Computed values

| Formula | Space group | Case | Functional | Remark | Result | measured |
|---|---|---|---|---|---|---|
| ZrTi3Si8 (zirconium titanium silicide) | Amm2 | - | r2SCAN meta-GGA | - | volume 14.9 Å³/atom | - |
| B2 AuMg | - | at 15 GPa | r2SCAN+D3(BJ) | - | volume 15.3 Å³/atom | AuMg (Pm-3m) at ambient pressure: volume = 17.48 Å³/atom (diffraction) |
| CdZn5O6 | Cm | -1.2% biaxial strain in the (100) plane | DFT-LDA | - | volume 11.9 Å³/atom | - |
| Ti2Si3C5 | P3m1 | at 2 GPa | GLLB-SC | - | calculated smallest direct gap 2.303 eV | - |
| TaLi2AsO6 | R3 | -1.2% biaxial strain in the (0001) plane | DFT (PBE) | - | electron effective mass 0.74 m_e | - |
| Ag-Cu-Al compound Ag4CuAl5 | P-6m2 | +1.12% shear strain between [11-20] and [0001] | r2SCAN+D4 | - | density of states within about 0.2 eV of the Fermi level 0.237 states/eV per atom | - |
| HfZr2TiSi8 (hafnium zirconium titanium silicide) | Cm | +4.5% shear strain between [001] and [010] | PET-MAD-S 1.6 (machine-learned potential) | - | energy relative to the unstrained cell 10.82 meV/atom; shear stress 4.838 GPa | - |
| corundum-type Ti2O3 | R-3c | +1% uniaxial strain along [11-20], other dimensions held | GFN1-xTB (tight binding) | - | density of states within about 0.2 eV of the Fermi level 1.830 states/eV per atom; energy relative to the unstrained cell 0.982 meV/atom; uniaxial stress, positive in tension 2.406 GPa | - |
| Mg2AuCu3 | R-3m | -0.75% biaxial strain in the (0001) plane | EAM (force field) | - | volume 16.0 Å³/atom | - |
| Sb6SSe2Te6 | - | ultrathin sheet | DFT (PBEsol) | doubtful | ionization potential 5.00 eV | - |
| Fe4B3 (iron boride) | C2/c | - | r2SCAN meta-GGA | - | magnetic moment 1.14 μB/atom | - |
| LiNO3 | R-3c | - | DFT-LDA | - | volume 8.7 Å³/atom | - |
| GaSe | P-6m2 | - | rVV10 | doubtful: it includes the strain energy of another functional's geometry | formation energy -0.55 eV/atom | formation enthalpy = -159 kJ/mol, or -0.824 eV/atom (298 K) |
| tetragonal HfO2 | - | +2% uniaxial strain along [001] | HSE06@PBE | - | calculated smallest direct gap 6.586 eV | unstrained HfO2 (monoclinic, P21/c): smallest direct gap = 5.61 eV (powder, 300 K, diffuse reflectance) |
| InS (indium sulfide) | I4/mcm | - | WC | - | volume 24.2 Å³/atom | InS (Pnnm): volume = 23.29 Å³/atom (diffraction) |
| KLaTe2 | R-3m | - | DFT-LDA | - | calculated band gap 1.24 eV | - |
| H2CdGeO4 | Pm | -3% biaxial strain in the (001) plane, other dimensions held | DFT (PBE) | - | calculated band gap 1.79 eV | - |
| B2 AuZn | Pm-3m | - | DFT (PBE) | - | volume 16.2 Å³/atom | volume = 16.23 Å³/atom (diffraction) |
| MnP-type NiSi | Pnma | at 3 GPa | DFT (PBEsol) | - | longest distance from Ni to its first shell of neighbours 2.639 Å; change in volume -1.588 % | - |
| Zn2Mg2S3Se | Amm2 | +2% biaxial strain in the (100) plane, other dimensions held | HSE06@PBE | - | calculated band gap 2.85 eV | - |
| MnPtGe (manganese platinum germanide) | P6_3/mmc | - | DFT (PBE) | - | formation energy -0.29 eV/atom | - |
| Mg-Zn-Cu compound Mg2ZnCu3 | R-3m | - | SevenNet-0 (machine-learned potential) | - | volume 14.8 Å³/atom | - |
| NdPt5 | P6/mmm | - | revPBE | - | density of states within about 0.2 eV of the Fermi level 3.396 states/eV per atom; spin polarisation near the Fermi level 78.92 %; largest spin moment on one atom 3.224 μB | - |
| In2GaAlO6 (indium gallium aluminum oxide) | P-6m2 | - | DFT (PBE) | - | electron effective mass 0.24 m_e | - |
| GaCuPCl | I2_12_12_1 | +2% biaxial strain in the (100) plane, other dimensions held | PET-OMAD-S+D3(BJ) (machine-learned potential) | - | energy relative to the unstrained cell 5.781 meV/atom; mean in-plane stress, positive in tension 2.242 GPa | - |
| Pb3HfTi2O9 | P4/mmm | - | SevenNet-l3i5 (machine-learned potential) | - | formation energy -2.36 eV/atom | - |
| MoWS2Se2 | P-6m2 | - | PBE0 | - | calculated smallest direct gap 1.891 eV | MoWS2Se2 (alloy, P63/mmc): optical gap = 1.74 eV (nanostructure, UV-Vis absorbance) |
| CaBr2 (calcium bromide) | - | ultrathin sheet | DFT (PBE) | - | electron affinity 2.58 eV | - |
| alpha-Ti | P63/mmc | - | DFT (PBEsol) | - | density of states within about 0.2 eV of the Fermi level 1.065 states/eV per atom; mean Fermi velocity 2.750 10⁵ m/s | - |
| TiPbO2Se | P4mm | - | RPBE | - | volume 18.7 Å³/atom | - |
| MoIrSi (molybdenum iridium silicide) | F-43m | - | DFT (PBE) | - | bulk modulus 219 GPa | - |
| Mn3LaB4O12 | R32 | - | PBE+U | - | volume 10.8 Å³/atom | - |